Calculations on a neutral C vacancy in Si4Ge3C in P-43m (32-atom cell) with PW91 yield an electronic DOS in a window of about ±0.4 eV centered on the Fermi energy of 0.219 states/eV per atom.

With r2SCAN, we obtain for C1 Hf2 N1 in P4/mmm an electronic DOS in a window of about ±0.4 eV centered on the Fermi energy of 0.194 states/eV per atom.

Calculations on a neutral carbon-site vacancy (V_{C}) in C1 Ge1 Si2 in P-4m2 (under -1% of biaxial strain in the (001) plane (on the ordered crystal's own axes), 32-atom cell) with PBEsol yield an electronic DOS in a window of about ±0.4 eV centered on the Fermi energy of 0.298 states/eV per atom.

With PBEsol, we obtain for zinc replacing aluminum (Zn_{Al}) (site 2 of 5) in Al10 Nb1 Ti1 in P312 (1 in 30) an electronic DOS in a window of about ±0.4 eV centered on the Fermi energy of 0.630 states/eV per atom.

With PBEsol, we obtain for K substituting for Ba in Ba2ZrTaO6 in Cmmm (1 in 6) an electronic DOS in a window of about ±0.4 eV centered on the Fermi energy of 0.156 states/eV per atom.

Calculations on L10 NiPt with r2SCAN yield an electronic DOS in a window of about ±0.4 eV centered on the Fermi energy of 1.014 states/eV per atom, a spin polarization near the Fermi level of -58.86 % and a maximum local spin moment of 0.924 Bohr magnetons. Experimentally, Ni0.5Pt0.5 (alloy, Fm-3m) has an ordered moment of 0.28 μB (for Ni, magnetic diffuse neutron scattering).

With r2SCAN, we obtain for ordered ZrAs1.5P0.5 in Pm an electronic DOS in a window of about ±0.4 eV centered on the Fermi energy of 0.159 states/eV per atom.

Calculations on PdNiSi4 in R-3m with r2SCAN yield an electronic DOS in a window of about ±0.4 eV centered on the Fermi energy of 0.292 states/eV per atom.